[DFT-PBE] ordered Ta0.5Nb0.5W [#10]: V/N = 17.0 Å³ per atom
[DFT (LDA)] Sn2SiGe3 [#156], +2% biaxial strain parallel to (0001): V/N = 25.7 Å³ per atom
[RPBE] YAgOS [#119]: V/N = 19.1 Å³ per atom
[AM05] copper magnesium tin sulfide [#164], under 6 GPa: V/N = 19.8 Å³ per atom
[PET-OMat-S (machine-learned potential)] HfFe2 [#227]: V/N = 14.0 Å³ per atom
[DFT-PBEsol] SrHfBi2Sb4 [#123], +2% biaxial strain parallel to (001): V/N = 27.5 Å³ per atom
[rev-vdW-DF2] paraelectric antimony sulfide iodide [#62], -1.2% axial strain in the [010] direction: V/N = 30.0 Å³ per atom; vs experimental value: unstrained SbSI (Pnma): volume 29.73 Å³/atom (diffraction)
[PET-OMAD-S (machine-learned potential)] Na4TiP2O9 [Cmme], -1% uniaxial strain along [001]: V/N = 13.0 Å³ per atom
[PET-OMat-S (machine-learned potential)] Ba3GeO5 [#140]: V/N = 18.0 Å³ per atom
[PET-MAD-S 1.6 (machine-learned potential)] Ni2NF [#115]: V/N = 10.2 Å³ per atom
[PET-OMat-S+D3(BJ) (machine-learned potential)] ordered Ga0.5Al0.5P [#156], -2% axial strain in the [11-20] direction: V/N = 20.0 Å³ per atom
[SevenNet-l3i5 (machine-learned potential)] Hf2GeO6 [#71]: V/N = 10.5 Å³ per atom
[MACE-MPA-0 (machine-learned potential)] Hf2Ta3Nb2C7 [#107], -1% biaxial strain parallel to (001): V/N = 11.4 Å³ per atom
[rigid-ion Morse (force field)] ordered Sn0.5Ge0.5O2 [#31]: V/N = 10.6 Å³ per atom
[DFT-PBEsol] B2 CoGa [Pm-3m]: V/N = 11.4 Å³ per atom; vs experimental value: volume 11.98 Å³/atom (diffraction)
[GFN1-xTB (tight binding)] delta′-dititanium nitride [#141], +1.5% biaxial strain parallel to (001): V/N = 12.3 Å³ per atom; vs experimental value: unstrained Ti2N (I41/amd): volume 12.58 Å³/atom (diffraction)